DFT results

InGa2P2Sb (Cm), on the lattice of InGa2As2Sb by DFT-PBEsol => theoretical bandgap energy 0.00 eV
zirconium germanate (Cmmm) by rSCAN => atomic volume 11.1 Å^3/atom [experimental value: ZrGeO4 (I41/a): volume = 10.41 Å³/atom (diffraction)]
Hf4NiAl (I422) by rMS-RPBEl => mean density of states in a window of roughly ±0.2 eV centred on EF 1.116 states/eV per atom
rubidium hexafluorogermanate (Fm-3m), same cell size and shape as Cs2GeF6 by DFT (LDA) (remark: doubtful) => reciprocal of the direction-averaged inverse hole effective mass 8.236 m₀
MoTaC2 (P6_3/mmc) by SCAN => mean density of states in a window of roughly ±0.2 eV centred on EF 0.429 states/eV per atom
Cu2Ga3 (P-3m1) by PBEsol+D3(BJ) => theoretical bandgap energy 0.00 eV
LuZnPO (R-3m), [1-100] axis strained uniaxially by -1.6% by hybrid DFT (HSE06) => theoretical minimum direct band gap 1.708 eV
Co2Al2Si (P-3m1) by HISS => C33 334.8 GPa, C44 126.9 GPa, ν (Hill average) 0.255, longitudinal wave velocity of the polycrystalline aggregate 7.944 km s⁻¹, transverse acoustic velocity vT in polycrystalline form 4.556 km s⁻¹, elastic-constant Debye temperature TD 653.3 K
CuSiSO2 (Pmc2_1), P = 1 GPa by rVV10 => atomic volume 14.3 Å^3/atom
aluminum phosphide (P4_2/mnm) by hybrid DFT (HSE06) (remark: doubtful: it includes the strain energy of another functional's geometry) => relative energy vs. the sphalerite-type polymorph 70.56 meV per atom
Sc4P3Se (Pm-3m) by optB86b-vdW => formation energy -1.65 eV/atom
AuAg2 (C2/m) by r2SCAN+D3(BJ)-ATM => atomic volume 17.2 Å^3/atom
ScRu2Ga (Fm-3m) by DFT (r2SCAN) => density 8.893 g/cm³, average nearest-neighbor distance ⟨dNN⟩ 2.678 Å, a 6.185 Å, Ru-site bond length averaged over the 8 nearest neighbours 2.678 Å
YRhC2 (Amm2), +2% uniaxial strain along [010] by hybrid DFT (HSE06) => atomic volume 13.3 Å^3/atom
Ba2MgO3 (Immm) by hybrid DFT (HSE06) (remark: doubtful: two programs disagree under PBEsol) => atomic volume 16.9 Å^3/atom
Mg2Cu3S4Te (R3m), uniaxial ε_[0001] = +3%, ε⊥ = 0 by DFT (r2SCAN) (remark: without LO-TO splitting) => highest-frequency Γ mode without LO–TO splitting 395 cm-1